First-principles data

In experiments on LaS (Fm-3m), the volume is 25.08 Å³/atom (diffraction). Within PET-OMAD-S (machine-learned potential), rocksalt lanthanum monosulfide in Fm-3m is found to have a volume of 24.7 Å³/atom.
Within r²SCAN, TiSi in Fm-3m is found to have a volume of 16.5 Å³/atom.
Within PET-OMAD-S (machine-learned potential), 211 MAX phase Nb2AlC is found to have a volume of 14.3 Å³/atom.
As measured, unstrained Li3Sb (Fm-3m) has a volume of 17.64 Å³/atom (diffraction). Within PBEsol, β-lithium antimonide ((001) biaxial strain, ε = -1.6%) is found to have a volume of 16.9 Å³/atom.
As measured, PtSn (P63/mmc) has a volume of 19.81 Å³/atom (diffraction). NiAs-type PtSn in P63/mmc was studied in PET-OMAD-S (machine-learned potential), where its volume equals 20.0 Å³/atom.
Within EAM (force field), TaW3 in P4/mmm is found to have a volume of 16.3 Å³/atom.
In experiments on NaNO2 (Imm2), the volume is 13.00 Å³/atom (30 K, diffraction). Within PET-MAD-S 1.6 (machine-learned potential), sodium nitrite (NaNO2) in Imm2 is found to have a volume of 13.0 Å³/atom.
In the lab, Ti (P63/mmc) shows a volume of 17.64 Å³/atom (diffraction). alpha-titanium was studied in PBE, where its volume equals 17.3 Å³/atom.
TiMoZrC in P63mc was studied in MACE-MPA-0 (machine-learned potential), where its volume equals 15.2 Å³/atom.
Experimentally, unstrained HfW2 (Fd-3m) has a volume of 18.08 Å³/atom (diffraction). Within PBEsol, cubic Laves phase HfW2 (+1% [111] uniaxial strain) is found to have a volume of 17.9 Å³/atom.
In the lab, unstrained MgLa (Pm-3m) shows a volume of 31.05 Å³/atom (diffraction). Within LDA, CsCl-type MgLa (-1% [001] uniaxial strain) is found to have a volume of 28.7 Å³/atom.
Within PET-OMAD-S (machine-learned potential), SrPb3Te4 in Pm-3m is found to have a volume of 34.2 Å³/atom.